First-principles data

PtCu in P4/nmm
functional: r²SCAN
volume: 13 Å³ per atom

Sc6Ga2N in Fm-3m, +0.5% biaxial strain in the (001) plane
functional: PET-OMat-S (machine-learned potential)
volume: 19 Å³ per atom

Ta4CoSi in I422, -1.6% uniaxial deformation along [110]
functional: PET-OMat-S (machine-learned potential)
volume: 16 Å³ per atom

NbZrTa2N4 in Pmm2
functional: r²SCAN
volume: 11 Å³ per atom

Pb2Zn3S3Te2 in R3m
functional: PET-MAD-S 1.6 (machine-learned potential)
volume: 28 Å³ per atom

MgRuIrAl in F-43m
functional: r2SCAN+SOC
volume: 14 Å³ per atom

CuAgZnSiTe4 in I-4
functional: HSE06
volume: 28 Å³ per atom

ZrSnSe2Te2 in C2/m
functional: HSE06+D3(BJ)
volume: 26 Å³ per atom

W2N in P63/mmc, +1.6% biaxial strain in the (0001) plane
functional: HSE06
volume: 12 Å³ per atom

Li2ZrCl6 in R-3
functional: HSE06+D3
volume: 23 Å³ per atom

CsKLiInCl6 in P3m1
functional: PBEsol
volume: 27 Å³ per atom

ordered Mg0.5Hg0.5Te in P-4m2, biaxially strained by +1% in the (001) plane
functional: vdW-DF-cx
volume: 35 Å³ per atom

ZrTa3C4 in I4/mmm
functional: AM05
volume: 11 Å³ per atom

HfIrGe in P-6m2
functional: mBEEF
volume: 16 Å³ per atom

R-Nb2O5 in C2/m, -3% uniaxial deformation along [001]
functional: r2SCAN+D3(BJ)-ATM
volume: 14 Å³ per atom
observed: unstrained Nb2O5 (C2/m): volume = 14.64 Å³/atom (diffraction)

TaNbIn in I4mm
functional: r²SCAN
volume: 19 Å³ per atom

SrRhGa in P4/nmm, biaxially strained by +1.5% in the (001) plane
functional: LDA
volume: 23 Å³ per atom

Ti2PtPdGa2 in P-6m2, pressure: 12 GPa
functional: WC
volume: 14 Å³ per atom

CoPt2Cu in C2/m
functional: MACE-MPA-0 (machine-learned potential)
volume: 14 Å³ per atom

Au2TiAl in Fm-3m
functional: LDA
volume: 16 Å³ per atom

ordered Sn0.2Si0.8 in C2/m
functional: PET-OMat-S (machine-learned potential)
volume: 23 Å³ per atom

Li2BaSiS4 in I-42m
functional: optB86b-vdW
volume: 22 Å³ per atom

Y2NiZn in P4/mmm
functional: rMS-RPBEl
volume: 21 Å³ per atom

Na3BaCa2P2Sb in Amm2
functional: r²SCAN
volume: 27 Å³ per atom

ordered MgSe0.25Te0.75 in I-42m
functional: PET-OMAD-S (machine-learned potential)
volume: 31 Å³ per atom

ScAgZn2 in F-43m
functional: MACE-MPA-0 (machine-learned potential)
volume: 17 Å³ per atom

HfPt2Zn in P4/mmm
functional: r2SCAN+SOC
volume: 16 Å³ per atom

RuB in P63/mmc
functional: PET-OMat-S (machine-learned potential)
volume: 10 Å³ per atom

Ga2BN2As in Imm2
functional: SCAN+rVV10
volume: 12 Å³ per atom

Pb6CdSTe6 in R3m, biaxially strained by +0.75% in the (0001) plane
functional: MACE-MPA-0 (machine-learned potential)
volume: 33 Å³ per atom

Pd3Zn in P-6m2
functional: r²SCAN
volume: 15 Å³ per atom

YCuGa5 in P4/mmm
functional: vdW-DF-C09
volume: 18 Å³ per atom